Simulation summary

At the r²SCAN+rVV10 level, AuP₅O₁₃ (#4) shows a mean atomic volume of 12.8 A^3/atom.

Measurements on SrGeO3 (C2/c) find a volume of 15.91 Å³/atom (293 K, diffraction). According to r²SCAN, SrGeO3 (Pm-3m) has a mean atomic volume of 11.0 A^3/atom.

According to r²SCAN+rVV10, CsMgTeF (#111) has a mean atomic volume of 32.8 A^3/atom.

According to r²SCAN+rVV10, Ca₈LaPt₆ (#148) has a mean atomic volume of 25.1 A^3/atom.